Computed values

CsGdZnTe3 [Cmcm]
functional: DFT (PBEsol)
spin contribution to the Gd magnetic moment: 6.90 Bohr magnetons

LiNbO3-type TaLiO3
functional: DFT-LDA
compressional wave velocity vp: 5.88 km s⁻¹
transverse sound velocity vt: 3.51 km s⁻¹
Debye temperature TD: 533 K
experimental value: longitudinal speed of sound 6.19 km/s, transverse speed of sound 3.514 km/s (trigonal, 298 K, Hill average of measured adiabatic single-crystal elastic constants), Debye temperature 527.6 K (trigonal, 298 K, from elastic constants, Hill average of single-crystal elastic constants)

L21 InMnNi2
functional: HSE06 hybrid DFT
net magnetic moment μ: 1.50 Bohr magnetons per atom
experimental value: saturation moment per atom 1.1 μB (powder, ground-state spontaneous magnetisation)

eulytite (Bi4Si3O12)
functional: HSEsol
elastic stiffness coefficient c33: 147 GPa
elastic stiffness coefficient c44: 55.6 GPa
elastic stiffness coefficient c66: 55.6 GPa

CdI2-type TiCl2 [P-3m1, No. 164]
functional: DFT (PBEsol)
unit cell dimension a: 3.213 angstrom
cell parameter along the c axis: 6.820 angstrom
experimental value: a = 3.561, c = 5.875 Å

CuMnO2 [C2/m]
functional: vdW-DF2
V/N: 12.6 A^3/atom
experimental value: volume 11.38 Å³/atom (diffraction)

SbSBr [Pnma, No. 62]
functional: AM05
remark: it relaxed far from the starting structure
V/N: 29.8 A^3/atom
experimental value: volume 26.75 Å³/atom (diffraction)

tephroite (Mn2SiO4)
functional: r2SCAN0
V/N: 11.4 A^3/atom
experimental value: volume 11.62 Å³/atom (diffraction)

chalcopyrite GaAgSe2
functional: DFT (PBE)
ΔEf: -0.45 eV per atom
experimental value: formation enthalpy -239.4 kJ/mol (298 K, EMF)

GdNO5H2 [P2_1, No. 4], based on the r²SCAN-rVV10 crystal structure
functional: B3LYP
theoretical bandgap: 5.77 eV

half-Heusler NiTiSb
functional: r2SCAN+rVV10, corrected for spin-orbit coupling
ΔEf: -0.56 eV per atom

γ-CsPbI3 [Pnma], on the r2SCAN+rVV10 structure
functional: an optimally tuned hybrid with spin-orbit coupling
theoretical bandgap: 1.85 eV

gamma-AlTi [P4/mmm, No. 123]
functional: revPBE
K0: 110 GPa
experimental value: AlTi (γ, P4/mmm): bulk modulus 111 GPa

EuF2 [Fm-3m, No. 225]
functional: r2SCAN meta-GGA
V/N: 16.3 A^3/atom
experimental value: volume 16.23 Å³/atom (diffraction)

FeGdO3 [Pnma, No. 62]
functional: vdW-DF3-opt2
V/N: 11.4 A^3/atom
experimental value: volume 11.50 Å³/atom (diffraction)

CoLuC2 [Amm2, No. 38]
functional: PBE0
V/N: 11.3 A^3/atom